Computed values

barium mercury phosphide (Ba2HgP2) (Cmc21, orthorhombic)
functional: MACE-MPA-0 (machine-learned potential)
arithmetic mean of the Voigt and Reuss shear moduli: 19.00 GPa
modulus of elasticity (Hill average): 49.04 GPa
highest phonon frequency at q = 0 for the cell used in the calculation: 224.7 cm^-1
ν_H: 0.290
polycrystalline longitudinal sound velocity: 3.354 km s⁻¹
aggregate shear-wave velocity V_S: 1.823 km s⁻¹

La-Cr-Ga compound La2CrGa6 (Fm-3m, cubic)
functional: PET-OMat-S (machine-learned potential)
remark: not the ground state
arithmetic mean of the Voigt and Reuss shear moduli: 33.03 GPa
modulus of elasticity (Hill average): 85.15 GPa
elastic constant C11: 139.3 GPa
elastic constant C12: 31.14 GPa
elastic constant C44: 23.47 GPa
ν_H: 0.289

Mg-V-Ru compound MgV5Ru6 (Immm, orthorhombic)
functional: MACE-MPA-0 (machine-learned potential)
arithmetic mean of the Voigt and Reuss shear moduli: 98.45 GPa
modulus of elasticity (Hill average): 258.4 GPa
ν_H: 0.313
polycrystalline longitudinal sound velocity: 6.355 km s⁻¹
aggregate shear-wave velocity V_S: 3.318 km s⁻¹
Debye temperature from elastic wave velocities: 461.9 K

Ni-Ag-Cu compound Ni2AgCu5 (Pmm2, orthorhombic)
functional: EAM (force field)
arithmetic mean of the Voigt and Reuss shear moduli: 42.15 GPa
modulus of elasticity (Hill average): 113.7 GPa
ν_H: 0.348
polycrystalline longitudinal sound velocity: 4.489 km s⁻¹
aggregate shear-wave velocity V_S: 2.165 km s⁻¹
Debye temperature from elastic wave velocities: 311.9 K

In2GaAs2Sb (Pm)
functional: PBEsol
arithmetic mean of the Voigt and Reuss shear moduli: 26.60 GPa
modulus of elasticity (Hill average): 68.52 GPa
ν_H: 0.288
calculated Vickers hardness (empirical relation): 4.017 GPa

barium tin telluride (BaSn2Te3) (Pmc21, orthorhombic)
functional: PET-MAD-S 1.6 (machine-learned potential)
arithmetic mean of the Voigt and Reuss shear moduli: 15.42 GPa
modulus of elasticity (Hill average): 39.15 GPa
ν_H: 0.270
polycrystalline longitudinal sound velocity: 2.905 km s⁻¹
aggregate shear-wave velocity V_S: 1.631 km s⁻¹
Debye temperature from elastic wave velocities: 163.4 K

lutetium scandium iridium oxide (Lu4Sc2IrO12) (P1, triclinic)
functional: PBEsol
arithmetic mean of the Voigt and Reuss shear moduli: 69.78 GPa
modulus of elasticity (Hill average): 182.8 GPa
highest phonon frequency at q = 0 for the cell used in the calculation: 714.9 cm^-1
maximum local spin moment: 1.265 μB
alloy formation enthalpy from the R-3 parent compounds Sc6IrO12 and Lu6IrO12: 4.924 meV per atom
ν_H: 0.310

Rb2PdF3Br (Amm2)
functional: PBEsol
arithmetic mean of the Voigt and Reuss shear moduli: 9.38 GPa
modulus of elasticity (Hill average): 24.04 GPa
ν_H: 0.282
polycrystalline longitudinal sound velocity: 2.654 km s⁻¹
aggregate shear-wave velocity V_S: 1.463 km s⁻¹

AsPTe3 (C2/m, monoclinic)
functional: r²SCAN+D3(BJ)
arithmetic mean of the Voigt and Reuss shear moduli: 23.28 GPa
modulus of elasticity (Hill average): 57.30 GPa
highest phonon frequency at q = 0 for the cell used in the calculation: 266.2 cm^-1
ν_H: 0.231

magnesium mercury zinc telluride (MgHg3ZnTe5) (R3m, rhombohedral)
functional: MACE-MPA-0+D3(BJ) (machine-learned potential)
arithmetic mean of the Voigt and Reuss shear moduli: 13.72 GPa
modulus of elasticity (Hill average): 37.07 GPa
elastic constant C11: 64.10 GPa
elastic constant C12: 32.45 GPa
elastic constant C13: 26.77 GPa
elastic constant C33: 71.65 GPa

In5As2Sb3 (Cm, monoclinic)
functional: PBEsol
arithmetic mean of the Voigt and Reuss shear moduli: 22.46 GPa
modulus of elasticity (Hill average): 58.14 GPa
ν_H: 0.294
calculated Vickers hardness (empirical relation): 3.392 GPa
polycrystalline longitudinal sound velocity: 3.688 km s⁻¹
aggregate shear-wave velocity V_S: 1.991 km s⁻¹

cesium palladium selenide (Cs2PdSe2) (Pbam, orthorhombic)
functional: HSE06
arithmetic mean of the Voigt and Reuss shear moduli: 10.29 GPa
modulus of elasticity (Hill average): 27.30 GPa
ν_H: 0.326
polycrystalline longitudinal sound velocity: 2.736 km s⁻¹
aggregate shear-wave velocity V_S: 1.390 km s⁻¹
Debye temperature from elastic wave velocities: 144.5 K

Rh-Zn compound RhZn8 (I4/mmm, tetragonal)
functional: PET-MAD-S 1.6 (machine-learned potential)
remark: doubtful: it relaxed to a cell whose proportions differ from the given one's by over 8%
arithmetic mean of the Voigt and Reuss shear moduli: 23.16 GPa
modulus of elasticity (Hill average): 64.43 GPa
elastic constant C11: 107.4 GPa
elastic constant C12: 96.09 GPa
elastic constant C13: 92.55 GPa
elastic constant C33: 110.2 GPa

CsTiTeSe (Cc, monoclinic)
functional: PBE0
arithmetic mean of the Voigt and Reuss shear moduli: 5.07 GPa
modulus of elasticity (Hill average): 13.28 GPa
highest phonon frequency at q = 0 for the cell used in the calculation: 345.9 cm^-1
maximum local spin moment: 0.906 μB
alloy formation enthalpy from the C2/c parent compounds CsTiTe2 and CsTiSe2: 2.596 meV per atom
ν_H: 0.309

lanthanum tin oxide (La6Sn3O2) (I4/mmm, tetragonal)
functional: SevenNet-0 (machine-learned potential)
arithmetic mean of the Voigt and Reuss shear moduli: 18.27 GPa
modulus of elasticity (Hill average): 49.44 GPa
elastic constant C11: 80.43 GPa
elastic constant C12: 51.45 GPa
elastic constant C13: 37.25 GPa
elastic constant C33: 92.33 GPa

calcium zinc oxide (CaZnO2) (Pnma, orthorhombic)
functional: MACE-MPA-0 (machine-learned potential)
arithmetic mean of the Voigt and Reuss shear moduli: 54.38 GPa
modulus of elasticity (Hill average): 137.3 GPa
highest phonon frequency at q = 0 for the cell used in the calculation: 579.0 cm^-1
ν_H: 0.262
polycrystalline longitudinal sound velocity: 6.062 km s⁻¹
aggregate shear-wave velocity V_S: 3.442 km s⁻¹

CaLaSe2 (I41/amd)
functional: PET-OMAD-S (machine-learned potential)
arithmetic mean of the Voigt and Reuss shear moduli: 26.32 GPa
modulus of elasticity (Hill average): 68.39 GPa
elastic constant C11: 139.7 GPa
elastic constant C12: 17.58 GPa
elastic constant C13: 14.09 GPa
elastic constant C33: 140.3 GPa

Ti-V-Mn compound TiV5Mn4 (P4/mmm, tetragonal)
functional: PET-OMat-S (machine-learned potential)
arithmetic mean of the Voigt and Reuss shear moduli: 93.75 GPa
modulus of elasticity (Hill average): 242.9 GPa
elastic constant C11: 383.0 GPa
elastic constant C12: 111.6 GPa
elastic constant C13: 117.0 GPa
elastic constant C33: 328.7 GPa

Ag3Cu3Pt (Cmcm)
functional: EAM (force field)
arithmetic mean of the Voigt and Reuss shear moduli: 35.15 GPa
modulus of elasticity (Hill average): 94.91 GPa
highest phonon frequency at q = 0 for the cell used in the calculation: 242.6 cm^-1
alloy formation enthalpy from the I4/mmm parent compounds Ag3Cu4 and Ag3Pt4: 16.09 meV per atom
ν_H: 0.350
polycrystalline longitudinal sound velocity: 3.605 km s⁻¹

Nb3Hf2VGeSi2 (Amm2, orthorhombic)
functional: SevenNet-l3i5 (machine-learned potential)
arithmetic mean of the Voigt and Reuss shear moduli: 53.38 GPa
modulus of elasticity (Hill average): 143.4 GPa
highest phonon frequency at q = 0 for the cell used in the calculation: 375.2 cm^-1
alloy formation enthalpy from the P-62m parent compounds Nb3Hf3GeSi2 and Nb3V3GeSi2: -18.71 meV per atom
ν_H: 0.343
polycrystalline longitudinal sound velocity: 5.054 km s⁻¹

rubidium gold bromide (Rb2AuBr4) (P4/mmm, tetragonal)
functional: PET-OMAD-S (machine-learned potential)
arithmetic mean of the Voigt and Reuss shear moduli: 6.96 GPa
modulus of elasticity (Hill average): 17.30 GPa
elastic constant C11: 21.50 GPa
elastic constant C12: 6.81 GPa
elastic constant C13: 6.35 GPa
elastic constant C33: 19.43 GPa

ScAgZn2 (F-43m)
functional: PET-OMat-S (machine-learned potential)
arithmetic mean of the Voigt and Reuss shear moduli: 23.33 GPa
modulus of elasticity (Hill average): 64.01 GPa
elastic constant C11: 95.40 GPa
elastic constant C12: 77.26 GPa
elastic constant C44: 43.01 GPa
ν_H: 0.372

CuAgTlAlS4 (I-4, tetragonal)
functional: PBEsol
arithmetic mean of the Voigt and Reuss shear moduli: 22.45 GPa
modulus of elasticity (Hill average): 60.87 GPa
elastic constant C11: 89.86 GPa
elastic constant C12: 62.56 GPa
elastic constant C13: 61.03 GPa
elastic constant C33: 84.74 GPa

tetragonal PbTiO3 (P4mm, tetragonal)
functional: PBEsol
arithmetic mean of the Voigt and Reuss shear moduli: 47.06 GPa
modulus of elasticity (Hill average): 118.4 GPa
elastic constant C11: 250.3 GPa
elastic constant C12: 104.7 GPa
elastic constant C13: 75.28 GPa
elastic constant C33: 51.85 GPa
observed: Young's modulus = 81 GPa (298 K), C11 = 235 GPa (perovskite, 300 K, Brillouin scattering), C12 = 97 GPa (perovskite, 300 K, Brillouin scattering), C13 = 99 GPa (single crystal, Brillouin scattering), C33 = 60 GPa (single crystal, Brillouin scattering)

TaWC (P-3m1)
functional: PET-OMat-S (machine-learned potential)
arithmetic mean of the Voigt and Reuss shear moduli: 128.1 GPa
modulus of elasticity (Hill average): 331.2 GPa
elastic constant C11: 448.8 GPa
elastic constant C12: 146.3 GPa
elastic constant C13: 182.0 GPa
elastic constant C33: 478.9 GPa

cubic antiperovskite Ca3GeO (Pm-3m, cubic)
functional: r²SCAN
arithmetic mean of the Voigt and Reuss shear moduli: 55.33 GPa
modulus of elasticity (Hill average): 129.1 GPa
elastic constant C11: 141.2 GPa
elastic constant C12: 26.07 GPa
elastic constant C44: 53.88 GPa
ν_H: 0.166

L12 Pt3Al
functional: PET-OMat-S (machine-learned potential)
arithmetic mean of the Voigt and Reuss shear moduli: 78.26 GPa
modulus of elasticity (Hill average): 209.6 GPa
elastic constant C11: 286.2 GPa
elastic constant C12: 182.9 GPa
elastic constant C44: 103.4 GPa
ν_H: 0.339

CaPbTeS (P4/mmm, tetragonal)
functional: PBEsol
arithmetic mean of the Voigt and Reuss shear moduli: 26.95 GPa
modulus of elasticity (Hill average): 68.26 GPa
elastic constant C11: 85.52 GPa
elastic constant C12: 45.69 GPa
elastic constant C13: 13.41 GPa
elastic constant C33: 122.2 GPa

Hf-Zr-Nb-Sn compound HfZrNb2Sn2 (Fmm2, orthorhombic)
functional: PET-OMat-S (machine-learned potential)
arithmetic mean of the Voigt and Reuss shear moduli: 37.69 GPa
modulus of elasticity (Hill average): 102.6 GPa
elastic constant C11: 141.6 GPa
elastic constant C12: 123.3 GPa
elastic constant C13: 89.05 GPa
elastic constant C33: 229.6 GPa

Cd3Hg3SeTe5 (Cm, monoclinic)
functional: MACE-MPA-0 (machine-learned potential)
arithmetic mean of the Voigt and Reuss shear moduli: 13.00 GPa
modulus of elasticity (Hill average): 34.70 GPa
ν_H: 0.335

IrNiO4 (I41md)
functional: SevenNet-l3i5 (machine-learned potential)
arithmetic mean of the Voigt and Reuss shear moduli: 39.05 GPa
modulus of elasticity (Hill average): 106.2 GPa
elastic constant C11: 277.2 GPa
elastic constant C12: 15.62 GPa
elastic constant C13: 75.79 GPa
elastic constant C33: 253.0 GPa

indium gallium aluminum antimonide (InGaAl3Sb5) (Imm2, orthorhombic)
functional: PET-OMat-S (machine-learned potential)
arithmetic mean of the Voigt and Reuss shear moduli: 25.16 GPa
modulus of elasticity (Hill average): 63.50 GPa
ν_H: 0.262
calculated Vickers hardness (empirical relation): 3.799 GPa
polycrystalline longitudinal sound velocity: 4.106 km s⁻¹
aggregate shear-wave velocity V_S: 2.331 km s⁻¹